| crystal | symmetry | system | theory | result | experimental value |
|---|---|---|---|---|---|
| tetragonal ordered Ba0.25Ca0.75Hg | #123 | - | DFT-r2SCAN | D_calc 7.68 g/cm^3; energy above the lowest-energy combination of other phases 15 meV/atom; cohesive energy (E_coh) 1.85 eV/atom; DOS at EF 0.58 per eV per atom | - |
| Nb2Se | P4/nmm | - | r2SCAN+D4 | D_calc 7.62 g/cm^3; energy above the lowest-energy combination of other phases 6 meV/atom; DOS at EF 0.63 per eV per atom | - |
| Ca2PdH4 | I4/mmm | - | r2SCAN+rVV10 | net magnetization 0.00 μB per atom | - |
| tetragonal AgORb | #139 | - | DFT-r2SCAN | εs 6.1 | - |
| Th3Ni3Sb4 | I-43d | element: Sb | r2SCAN, harmonic | lowest zone-centre optical mode frequency calculated with r2SCAN (negative if imaginary) 76 cm⁻¹; frequency of the top phonon branch at Γ at the r2SCAN level, ignoring LO-TO splitting 195 cm⁻¹; lowest cell-doubling phonon frequency (r2SCAN, negative if imaginary) 55 cm⁻¹; max. imag. phonon freq. (r2SCAN, listed as negative, 0 if none) 0 cm⁻¹; highest phonon frequency calculated with r2SCAN 195 cm⁻¹; average phonon frequency (r2SCAN) 127 cm⁻¹ | - |
| hexagonal Na3Sb | #194 | - | r2SCAN+rVV10 | conduction-band density of states effective mass 0.12 m_0; m*e along the lightest axis 0.12 m_0; effective electron mass mn* in the direction of largest mass 0.13 m_0; interband spacing to the next-higher band at the electron band edge 1.59 eV; valence-band DOS effective mass 2.92 m_0; hole effective mass in the lightest direction 1.08 m_0 | - |
| tetragonal Cl8SnSr3 | #139 | - | an independent-particle absorption spectrum (r2SCAN+rVV10, shifted to HSE06's gap) | double refraction for 589 nm light 0.002; real part of the complex refractive index at 589 nm 1.89; theoretical energy of the absorption threshold above the fundamental gap 0.40 eV | - |
| hexagonal ordered W0.5Mo0.5Se2 | #187 | - | DFT-r2SCAN | enthalpy of formation -0.68 eV/atom | - |
| Heusler AlHfPd2 | - | temperature: 300 | self-consistent phonons (a learned potential corrected by PBEsol, on DFT's structure as the potential relaxed it when warm) | lowest static phonon frequency in the superlattice at room temperature (SCPH, PBEsol-corrected potential) 26 cm⁻¹; lowest static phonon frequency among modes that double the unit cell at room temperature from SCPH using a potential corrected to PBEsol 40 cm⁻¹; static frequency of the lowest zone-center optical phonon at room temperature (SCPH, PBEsol-corrected potential) 87 cm⁻¹; anharmonicity score σ^A at room temperature from SCPH using an ML potential corrected to PBEsol 0.32; atomic volume at room temperature from SCPH with a PBEsol-corrected machine-learning potential 16.21 Å^3/atom; vibrational free energy at room temperature (SCPH, PBEsol-corrected ML potential) -41.9 meV/atom | - |
| tetragonal BH4K | #137 | - | DFT-r2SCAN | D_calc 1.25 g/cm^3; energy above the lowest-energy combination of other phases -126 meV/atom; cohesive energy (E_coh) 3.19 eV/atom | BH4K (Fm-3m): density = 1.177 g/cm³ |
| rhombohedral As2HgK4 | #166 | - | DFT-HSE06 | theoretical min. direct gap 1.49 eV | - |
| CsCu3S2 | P-3m1 | - | r2SCAN+rVV10 | theoretical electronic band gap 1.65 eV | - |
| orthorhombic Se2Th | #38 | - | rev-vdW-DF2 | net magnetization 0.00 μB per atom | - |
| hexagonal LiPRa | #194 | - | DFT-r2SCAN | theoretical min. direct gap 1.24 eV | - |
| half-Heusler NaSbZn | #216 | - | DFT-HSE06 | cell volume per atom 23.4 Å^3/atom | NaSbZn (P4/nmm): volume = 24.61 Å³/atom (diffraction) |
| KN3 | C2/m | gap: HSE06, wavelength: 589, thickness: 500 | an independent-particle absorption spectrum (r2SCAN+rVV10, shifted to HSE06's gap) | theoretical energy of the absorption threshold above the fundamental gap 0.11 eV; polarization-dependent absorption edge shift 0.49 eV; α(589 nm) 0.00 per μm; photovoltaic efficiency limit for an absorber thickness of 500 nm 0.0 %; real part of the complex refractive index at 589 nm 1.79; double refraction for 589 nm light 0.853 | KN3 (I4/mcm): size of the birefringence = 0.14 (at 589 nm, approximate value) |